Formula & Symmetry & Case & observed & Functional & Remark & Result \\
\hline
SnHfTe₄ & I4̄ & - & - & DFT-PBEsol & - & shear modulus (VRH average) 6.47 GPa; Young's modulus (Voigt–Reuss–Hill average) 16.92 GPa; C11 18.76 GPa; C12 10.07 GPa; C13 13.36 GPa; C33 23.85 GPa \\
BiInSb₂O₆ & Pc & - & - & DFT-r2SCAN & - & density 6.072 g/cm3; average nearest-neighbour interatomic distance 2.011 Å; unit cell dimension b 5.692 Å; c-axis length 12.15 Å; angle β between the conventional lattice vectors a and c 107.0 °; mean bond length at the Bi site for 5-fold coordination 2.284 Å \\
Ti3AgN & P63/mmc & - & - & DFT-PBEsol & - & volume 14 Å3/atom \\
ordered ZnS₀.₅Te₀.₅ & R3m & +3.6% shear strain between [0001] and [1-100] & - & DFT-PBEsol & without LO-TO splitting & maximum zone-center phonon frequency (no LO-TO splitting) 322 cm-1 \\
AlHgZnKS₄ & C2 & - & - & EV93 & - & calculated VBM–CBM gap 1.9 eV \\
dilithium oxide (Li₂O) & Fm3̄m & +4.5% uniaxial strain along [001], other dimensions held & - & PET-OMAD-S (machine-learned potential) & - & min. optical phonon freq. at Γ (imag. as negative) 405.7 cm-1 \\
SrPtAs2 & P2/m & - & - & HISS & without LO-TO splitting & maximum zone-center phonon frequency (no LO-TO splitting) 243 cm-1 \\
rock-salt InAs & Fm-3m & +1% biaxial strain in the (001) plane & - & GFN1-xTB (tight binding) & - & elastic strain energy 3.471 meV/atom; mean in-plane stress σ_∥ (positive = tensile) 2.748 GPa \\
ordered Hf₀.₂₅Zr₀.₅Ti₀.₂₅O₂ & I4̄2m & - & - & SevenNet-l3i5 (machine-learned potential) & - & volume 11 Å3/atom \\
MoTiCAs & P6̄m2 & on the lattice of TiNbCAs & - & DFT-r2SCAN & - & electron-phonon resistivity at 300 K 81 uOhm cm \\
Sr5MgSe5S & Cm & - & - & HISS & - & calculated VBM–CBM gap 3.6 eV \\
Cd5SSe3Te & R3m & -1.2% uniaxial strain along [11-20] & - & PET-MAD-S 1.6 (machine-learned potential) & - & volume 29 Å3/atom \\
Y₂SiTe & I4₁/amd & - & - & DFT-HSE06 & doubtful: it includes the strain energy of another functional's geometry & heat of formation -1.3 eV atom⁻¹ \\
Ac2Lu2Te5S & Cm & -1.6% biaxial strain in the (010) plane & - & DFT-PBEsol & - & min. optical phonon freq. at Γ (imag. as negative) 38.83 cm-1 \\
potassium ozonide (KO₃) & P2₁ & - & KO3 (I4/mcm): volume = 16.64 Å³/atom (253 K, diffraction) & MACE-MPA-0 (machine-learned potential) & doubtful: it relaxed to a cell whose proportions differ from the given one's by over 8% & volume 18 Å3/atom \\
CuAu-ordered copper indium disulfide & - & +1% biaxial strain in the (001) plane & - & DFT-HSE06 & - & min. optical phonon freq. at Γ (imag. as negative) 68.86 cm-1 \\